Computed values

According to r2SCAN+rVV10, RbInTe2 [I4/mcm] has a ρ of 5.27 g/cc, an energy above the convex hull of competing phases of -85 meV/atom and an E$_{coh}$ of 3.02 eV per atom.

According to r2SCAN+rVV10, spinel magnesium indium sulfide has a magnetization M of 0.00 μB/atom.

According to r2SCAN+U, Rb$_{2}$MgCrF$_{6}$ [#123] has a ρ of 4.22 g/cc.

According to r2SCAN+U, K$_{12}$Fe$_{24}$O$_{41}$ [#164] has a volume per atom of 12.6 Å^3/atom.

At the r2SCAN meta-GGA level, GaBP$_{2}$O$_{8}$ [#154] shows a magnetization M of 0.00 μB/atom.

At the r2SCAN meta-GGA level, GdScAl$_{2}$ [#225] shows an enthalpy of formation of -0.41 eV per atom.

At the r2SCAN+rVV10 level, Rb2PdSe4 [C2/m] shows a ρ of 4.65 g/cc, an energy above the convex hull of competing phases of 8 meV/atom and an E$_{coh}$ of 3.23 eV per atom.

According to DFT (PBE), Na3UN3 [Pm-3m] has a volume per atom of 14.2 Å^3/atom.

At the r2SCAN meta-GGA level, barium vanadium sulfide [#14] shows a volume per atom of 24.2 Å^3/atom. As measured, BaVS3 (P63/mmc) has a volume of 21.97 Å³/atom (diffraction).

At the PBEsol+DMFT at 600 K level, KCrS2 [R-3m] (double counting: following, kelvin: 600) shows a percentage of magnetic-ion-derived states at the poorer edge of the DMFT gap E$_{g}$, reported as 0 if E$_{g}$ is zero or set by a wide band of 60 % and a DMFT average long-lived local moment per Cr atom of 3.1 Bohr magnetons.

At the r2SCAN+U level, NiMo$_{2}$O$_{6}$ [#60] shows an enthalpy of formation of -1.78 eV per atom.

At the HSE06 hybrid DFT level, Li$_{7}$Lu$_{8}$AuO$_{16}$ [#6] shows a calculated band gap of 4.80 eV.